[r²SCAN] TaRuW2Mo2 [#139], on the lattice of TaTiW2Mo2: average DOS within approximately ±0.4 eV of the Fermi level = 0.918 states/eV per atom
[HSE06] RuAsSe [#4], +2% biaxial strain in the (001) plane: calculated band gap = 1.76 eV
[TASK] Tl2PdF3Cl [Amm2]: electron band mass = 2.02 mₑ
[HISS] MgCdRh8Zn4Ge2 [I4/mmm]: average DOS within approximately ±0.4 eV of the Fermi level = 0.234 states/eV per atom
[vdW-DF2] CoPd [#166], at 9 GPa: calculated band gap = 0.00 eV; vs measured: Pd0.5Co0.5 (alloy) at ambient pressure: band gap 0 eV (metallic, no gap)
[SOGGA] Ba2Lu2O5 [#123]: electron band mass = 0.66 mₑ
[HSE06] MoRu3 [Pmm2]: average DOS within approximately ±0.2 eV of the Fermi level = 0.635 states/eV per atom, Fermi-surface average of vF = 6.347 10⁵ m/s
[r2SCAN+D3(BJ)] TiSn2S3Se3 [#146] (remark: doubtful: the gap is so narrow that the bands may be inverted): electron band mass = 0.55 mₑ
[PBEsol] CrPt9Au2 [P4/mmm], on the lattice of CrPt9Cu2 (remark: doubtful): magnetization M = 0.20 μB per atom
[HSE06] zinc-blende BeS [F-43m]: calculated band gap = 4.07 eV; vs measured: band gap 5.5 eV
[PET-OMat-S (machine-learned potential)] Cr2TiW2N5 [P-6m2], P-6m2 order with 10% unlike pairs: maximum phonon frequency at Γ (simulation cell) = 627.9 cm-1, energy relative to the P3m1 ordering with 10% unlike pairs = -0.082 meV/atom
[r²SCAN] SnGeO4 [#65]: electron band mass = 0.22 mₑ
[OFR2] Sc3C2 [P-3m1]: formation enthalpy = -0.62 eV/atom
[r2SCAN+rVV10] Hf4Ni3Au [#6] (remark: doubtful: it includes the strain energy of another functional's geometry): formation enthalpy = -0.48 eV/atom
[PBEsol] Ir2AgRu4 [#44]: formation enthalpy = 0.19 eV/atom
[MS1] Rb3TaTe4 [#217]: direction-averaged hole mass mh (harmonic mean) = 0.948 mₑ
[PBEsol] InB3N2P2, 2D sheet: calculated band gap = 0.74 eV
[PBEsol] Hf3SnO2 [#12]: lowest ω_opt(Γ) (< 0 if imaginary) = 82.93 cm-1
[MACE-MPA-0+D3(BJ) (machine-learned potential)] Cs3InBr6 [#225]: mean atomic volume = 43.6 Å^3/atom
[r²SCAN] antimony telluride (Sb2Te3) [#109] (remark: doubtful: it relaxed to a cell whose proportions differ from the given one's by over 8%): mean atomic volume = 40.7 Å^3/atom; vs measured: Sb2Te3 (R-3m): volume 31.24 Å³/atom (diffraction)
[MACE-MPA-0 (machine-learned potential)] CdRhF6 [P-31c]: lowest ω_opt(Γ) (< 0 if imaginary) = 68.53 cm-1
[LDA] Nb5Co2 [#139]: average DOS within approximately ±0.2 eV of the Fermi level = 1.217 states/eV per atom
[MS2] TiNb3CN3 [#156], -3.6% uniaxial strain along [11-20], other dimensions held: average DOS within approximately ±0.2 eV of the Fermi level = 0.387 states/eV per atom
[HSE06] ScPtPd2 [P4/mmm]: Debye temperature from elastic constants = 331.7 K
[r2SCAN+D3(BJ)] NbMo3Se6Te2 [#156]: mean atomic volume = 22.0 Å^3/atom
[optPBE-vdW] Ag2CdSiTe4 [#40] (remark: doubtful: it includes the strain energy of another functional's geometry): formation enthalpy = -0.05 eV/atom
[PBEsol] LuCu2As2 [P-3m1]: average DOS within approximately ±0.2 eV of the Fermi level = 0.397 states/eV per atom
[GLLB-SC] PbCaZnS3 [#63]: calculated direct band gap = 3.573 eV
[MACE-MPA-0 (machine-learned potential)] Sc2SbAs [#166]: formation enthalpy = -1.14 eV/atom
[PBEsol] Ti3Au2In [#123], at 16 GPa: volume change = -8.980 %
[HSE06] Al2SSe2 [#9], -1% uniaxial strain along [001]: calculated band gap = 3.73 eV
[PBEsol] NbMoIr6 [#187], +2.4% uniaxial strain along [1-100] (remark: doubtful: the average over energy may be far from the value at the Fermi level itself, and can even change the other way): average DOS within approximately ±0.2 eV of the Fermi level = 0.483 states/eV per atom